DFT results

- GeSb4S8 [F-43m]: the study of doping limits (r2SCAN+rVV10, against HSE06's band edges) n-type doping limit below the conduction-band bottom 0.23 eV
- BaIr2B2 [I4/mmm]: r²SCAN (remark: another defect is cheaper) energy of the cheapest swap of two unlike atoms 4.10 eV
- Hf2ReCu(311) surface [Fm-3m]: r²SCAN surface energy 2.45 J/m²
- Ga7AlRh8F48 [R-3]: r2SCAN0 volume 11.5 Å³ per atom
- BaY2PdO5 [P4/mbm]: HSEsol calculated least direct gap 4.26 eV, calculated band gap with spin-orbit coupling 4.10 eV, density 6.92 g/cm³, energy above competing phases 0 meV/atom
- Hf2Co3Ni4 [C2]: r²SCAN volume 12.7 Å³ per atom
- Magnéli phase Ti7O13: r2SCAN+U bulk modulus 196 GPa
- La7Cu16InO32 [C2]: HSE06 net moment 0.00 μB per atom
- Ag2ZnSiTeS3 [Cm]: r2SCAN+rVV10 energy of formation -0.45 eV per atom
- TlBiF4(100) surface [P21/m]: r2SCAN+rVV10 surface energy 0.38 J/m²
- LaAg [Pnma]: r²SCAN root-mean-square Fermi velocity 3.21 10⁵ m/s, plasma frequency along a 2.56 eV, plasma frequency along b 2.13 eV, plasma frequency along c 2.34 eV
- KYSiS4 [P21]: an estimate of Ce³⁺'s light (PBEsol ΔSCF and a learned potential's force constants, scaled to measurement) estimated energy of Ce³⁺'s 5d-4f emission 2.61 eV
- BiMgSe2I [C2/m]: r²SCAN shear modulus 20 GPa, Young's modulus 50 GPa
- SrIn2P2 [P63/mmc]: r²SCAN density 4.77 g/cm³, energy above competing phases -72 meV/atom, cohesive energy 3.46 eV/atom
- CaTa4O11 [P6322], nitrogen substituting for oxygen: r2SCAN, against HSE06's band edges defect's donor level, below the conduction-band bottom 2.76 eV, defect's acceptor level, above the valence-band top 2.35 eV, defect's deepest level, from the nearer band edge 2.35 eV
- Pb15HfZr16O48 [Cm]: r²SCAN (remark: with spin-orbit coupling) energy above competing phases 117 meV/atom